Computed values

- HfW3N4 in C2/m: vdW-DF-cx volume 10.5 Å³ per atom
- La2RuGa10 in I4/mmm: PBEsol volume 19.0 Å³ per atom
- tetragonal Pd$_3$Bi in I4/mmm, No. 139: PET-OMat-S (machine-learned potential) volume 17.8 Å³ per atom
- tetragonal ordered SnTaTe$_{0.25}$Se$_{0.75}$ in I4mm, No. 107, biaxial ε$_∥$ = +2%, (001) plane: r2SCAN+D3(BJ) volume 23.8 Å³ per atom
- orthorhombic ZrV$_2$Ti$_3$Ge$_2$Si in Amm2, No. 38: r2SCAN volume 15.9 Å³ per atom
- orthorhombic SrPbHf$_2$O$_6$ in Imm2, No. 44, biaxial ε$_∥$ = -0.75%, (100) plane: r2SCAN volume 13.6 Å³ per atom
- Sc3Ni2Cu in P-3m1, -2.4% biaxial strain in the (0001) plane: HISS volume 15.8 Å³ per atom
- trigonal ordered Ga$_{0.5}$Al$_{0.5}$Se$_{0.75}$S$_{0.25}$ in P3m1, No. 156, at 3 gigapascals: r2SCAN+D3(BJ) volume 22.1 Å³ per atom
- infinite-layer nickelate GdNiO$_2$, at 12 gigapascals: r2SCAN volume 11.2 Å³ per atom
- tetragonal NiBiO$_4$ in I4$_1$md, No. 109: PBEsol volume 11.6 Å³ per atom
- hexagonal Hf$_6$RhSn$_2$ in P$\bar{6}$2m, No. 189: PBEsol volume 20.5 Å³ per atom
- orthorhombic Mg$_5$OSe$_4$ in Immm, No. 71: PBEsol volume 18.0 Å³ per atom
- monoclinic NiPd$_3$Au$_3$Al in C2, No. 5: PBEsol volume 14.8 Å³ per atom
- monoclinic C$_6$H$_6$O$_4$ in P2$_1$, No. 4, at 4 gigapascals: HSE06+D3 volume 7.9 Å³ per atom; vs observed: C6H6O4 (P21) at ambient pressure: volume 9.73 Å³/atom (173 K, diffraction)
- pyrite-type ZnO$_2$, uniaxial strain ε = +3% along [111]: r2SCAN volume 9.8 Å³ per atom
- PbFCl-type LaSF, biaxial ε$_∥$ = -0.5%, (001) plane: PBEsol volume 18.4 Å³ per atom; vs observed: unstrained LaSF (P4/nmm): volume 19.09 Å³/atom (diffraction)
- K3NaAu2As2 in Pm, at 8 GPa: r2SCAN volume 22.9 Å³ per atom
- orthorhombic Zr$_3$NiO in Cmcm, No. 63, uniaxial strain ε = +0.5% along [100]: r2SCAN volume 16.1 Å³ per atom
- Hf3Co2Ga3 in P-62m: r2SCAN volume 16.1 Å³ per atom
- tetragonal Ba$_2$HfTaO$_6$ in P4/mmm, No. 123, biaxial ε$_∥$ = +2%, (110) plane: r2SCAN volume 14.5 Å³ per atom
- W4Mo3 in R-3m, +2.4% biaxial strain in the (0001) plane: PBEsol volume 16.0 Å³ per atom
- hexagonal W$_3$VSe$_8$ in P$\bar{6}$m2, No. 187: rev-vdW-DF2 volume 20.6 Å³ per atom
- In3S4 in C2/m: MACE-MPA-0 (machine-learned potential) volume 24.2 Å³ per atom; vs observed: In3S4 (Fd-3m): volume 22.02 Å³/atom (diffraction)
- trigonal PdAuCu$_3$In in P3m1, No. 156: HSEsol volume 14.3 Å³ per atom
- tetragonal Ba$_2$VO$_4$ in I4/mmm, No. 139: PET-OMat-S (machine-learned potential) volume 15.8 Å³ per atom
- orthorhombic Mn$_3$Pd$_2$Ni in Imma, No. 74: PET-OMat-S (machine-learned potential) volume 14.2 Å³ per atom
- rhombohedral ordered BiSbSe$_{1.5}$Te$_{1.5}$ in R3m, No. 160, ordering with R3m symmetry, 20% of pairs unlike: rev-vdW-DF2 volume 30.7 Å³ per atom
- CeCuHf2N4 in Cmcm, +2.4% biaxial strain in the (001) plane: r2SCAN volume 12.7 Å³ per atom
- cubic Cr$_6$GaGe in Pm$\bar{3}$, No. 200, biaxial ε$_∥$ = -1.2%, (001) plane: r2SCAN volume 11.5 Å³ per atom
- SnPd2SeS2 in C2/m: HSE06 (remark: doubtful: it relaxed to a cell whose proportions differ from the given one's by over 8%) volume 22.5 Å³ per atom
- orthorhombic Rh$_3$Co$_5$ in Pmm2, No. 25: MACE-MPA-0 (machine-learned potential) volume 12.4 Å³ per atom
- monoclinic ordered Hf$_{0.5}$Zr$_{0.5}$O$_2$ in Pm, No. 6: WC volume 11.2 Å³ per atom